First-principles data

Calculations on CdSr [No. 221] with PBE yield a V/N of 33.6 A^3/atom. In the lab, it shows a volume of 32.07 Å³/atom (diffraction).
Calculations on AlIn₂N₃ [No. 119] with PBEsol yield a V/N of 13.6 A^3/atom.
With PBEsol, we obtain for AlCu₂Li [No. 225] (remark: without LO-TO splitting) a maximum zone-center phonon frequency (no LO-TO splitting) of 438 cm-1.
Calculations on CaCd2P2 [P-3m1] (+2.4% biaxial strain in the (0001) plane, other dimensions held) with LDA yield a strain energy Es of 12.69 meV atom⁻¹ and a mean biaxial stress (tension positive) of 4.006 GPa.